Formula & Symmetry & Case & observed & Theory & Remark & Result \\
\hline
Co4B6O13 & I-43m & - & volume = 9.11 Å³/atom (diffraction) & r²SCAN+U & - & V/N 9 Å3/atom \\
strontium gallium oxide (Sr$_{2}$Ga$_{2}$O$_{5}$) & Ima2, orthorhombic & - & - & r2SCAN meta-GGA & - & magnetic moment per atom 0.0 μ_B/atom \\
zinc scandium gallium oxide (ZnSc$_{2}$Ga$_{2}$O$_{7}$) & P6$_{3}$mc, hexagonal & - & - & TASK & - & calculated smallest vertical gap minus fundamental gap at the TASK level 0.00 eV \\
aluminum niobium oxide (Al$_{4}$Nb$_{3}$O$_{14}$) & P$\bar{1}$, triclinic & - & - & r2SCAN meta-GGA & - & V/N 10 Å3/atom \\
thorium palladium antimonide (Th$_{3}$Pd$_{3}$Sb$_{4}$) & I$\bar{4}$3d, cubic & - & - & r2SCAN meta-GGA & - & formation energy -1.1 eV/atom \\
Y15Ga3TeS11 & P1 & - & - & RPBE & −0.81 eV and −0.52 eV on other faces & ΔE_N (RPBE) -0.58 eV \\
barium strontium copper hydride (BaSrCuH$_{5}$) & Ama2, orthorhombic & - & - & r²SCAN+rVV10 & - & formation energy -0.5 eV/atom \\
Tb2CdS4 & Pnma & - & - & r2SCAN meta-GGA & - & G 27 GPa; Young's modulus E 70 GPa \\
cobalt gallium oxide (Co$_{2}$Ga$_{4}$O$_{9}$) & C2/m, monoclinic & - & - & r2SCAN meta-GGA & - & magnetic moment per atom 0.0 μ_B/atom \\
thallium zinc cobalt sulfide (TlZn$_{8}$Co$_{15}$S$_{32}$) & R$\bar{3}$m, rhombohedral & - & - & r2SCAN meta-GGA & - & V/N 16 Å3/atom \\
GaAl$_{3}$Sb$_{3}$As & Pmn2$_{1}$, orthorhombic & - & - & r²SCAN+rVV10 & - & calculated energy gap 1.1 eV \\
barium magnesium silicide (BaMg$_{4}$Si$_{2}$) & P4$_{2}$/mnm, tetragonal & - & - & r2SCAN meta-GGA & - & magnetic moment per atom 0.0 μ_B/atom \\
GaVI$_{2}$Br & Cmcm, orthorhombic & - & - & HSE06 hybrid DFT & - & calculated energy gap 2.8 eV \\
barium zinc niobium oxide (Ba$_{7}$ZnNb$_{16}$O$_{48}$) & Pm, monoclinic & - & - & r²SCANh & - & V/N 14 Å3/atom \\
A15 Nb$_{3}$Sb & - & - & - & r2SCAN meta-GGA & - & bulk modulus 180 GPa \\
Pd-Ag-Sn compound Pd$_{2}$Ag$_{4}$Sn & Cmmm, orthorhombic & (131)-oriented surface & - & r²SCAN+rVV10 & - & work function 4.5 eV \\